formula  space group  method  result  expt.
RuCo3Hf4  I4/mmm  r2SCAN  rigidity modulus 84.0 GPa; modulus of elasticity in tension 215 GPa; transverse contraction ratio 0.28; mass per unit volume 12.7 g cm⁻³; bulk modulus (K) 163 GPa; elastic anisotropy index Aᵁ 0.01  -
C7H6Cu2I2N2  P21/c  r2SCAN+rVV10  effective mass of electrons 3.20 m₀  -
AcMgCsF6  Imma  r2SCAN  magnitude of e²qQ/h at the Mg site 7.16 MHz; highest pure quadrupole resonance frequency of magnesium 2.15 MHz; Ac-site Vzz -29.6 ×10²¹ V/m²; asymmetry parameter of the electric field gradient at Ac 0.68  -
MnPmCsBr6  P312  r2SCAN+U+rVV10  me* (∥ ab) 0.99 m₀; electron effective mass along c 3.5 m₀  -
RhLa3  Cmcm  r2SCAN  magnetization 0.021 T; electron spin polarisation at εF 2 %  -
LiMg4Fe2H13  P63/mmc  r2SCAN  E_f -0.33 eV per atom  -
Ni4YbAs2  P42/mnm  r2SCAN  number of electrons in occupied 5d states per Yb atom 2.3; number of electrons in occupied 4f states per Yb atom 13.7; centroid of the occupied Yb 4f PDOS (EF = 0) -0.38 eV; number of electrons in occupied 3d states per Ni atom 8.8; centroid of the occupied Ni 3d PDOS (EF = 0) -1.94 eV; number of electrons in occupied 4s states per As atom 1.5  -
Sn2AlY2  P4/mbm  r2SCAN  free-carrier plasma energy without interband screening 3.26 eV; position of the lowest plasmon resonance 14.02 eV; solar absorptance αs (opaque) 44 %; visible light transmission (VLT) through a 10 nm film 17 %; hyperbolic window width 0.00 eV; average interband ε₂ between 800 and 2500 nm 29  -
PbBe2P2O8  P21/c  r2SCAN  second-order elastic constant C46 -5.5 GPa  -
Sc2O3  R-3c  r2SCAN  cell volume per atom 11.7 Å³ per atom  Sc2O3 (Ia-3): volume 11.80 Å³/atom (diffraction)
Ca3Ru4Sn4  I-43m  r2SCAN  free-carrier plasma energy without interband screening 2.20 eV; position of the lowest plasmon resonance 12.02 eV; plasmonic quality factor −ε1/ε2 at 633 nm 0.07; solar absorptance αs (opaque) 49 %; visible light transmission (VLT) through a 10 nm film 37 %; average interband ε₂ between 800 and 2500 nm 30  -
Na2Mn(SeO4)2·2H2O  P21/c  r2SCAN+U  magnitude of e²qQ/h at the Mn site 22.2 MHz; highest pure quadrupole resonance frequency of manganese 6.13 MHz; Se-site Vzz -2.26 ×10²¹ V/m²; asymmetry parameter of the electric field gradient at Se 0.65  -
SmPrCl3  C2/m  r2SCAN+rVV10  electron mass parallel to the b-axis 1.1 m₀; electron effective mass along a direction 11° from [001] 1.8 m₀; conduction-band effective mass 11° off the bc-plane normal 7.3 m₀  -
Ru2NbSc  P4/mmm  r2SCAN  number of electrons in occupied 3d states per Sc atom 1.8; centroid of the occupied Sc 3d PDOS (EF = 0) -2.67 eV; number of electrons in occupied 4d states per Nb atom 4.0; centroid of the occupied Nb 4d PDOS (EF = 0) -3.20 eV; number of electrons in occupied 4d states per Ru atom 7.4; centroid of the occupied Ru 4d PDOS (EF = 0) -2.86 eV  -
Sc4C2S  Cmcm  r2SCAN  logarithmic volume derivative of the magnetic moment 0.29; bulk modulus (K) 119 GPa  -
VLaGe3  P63/mmc  r2SCAN  rigidity modulus 67.6 GPa; modulus of elasticity in tension 162 GPa; transverse contraction ratio 0.20; mass per unit volume 6.86 g cm⁻³; bulk modulus (K) 88.6 GPa; elastic anisotropy index Aᵁ 0.10  -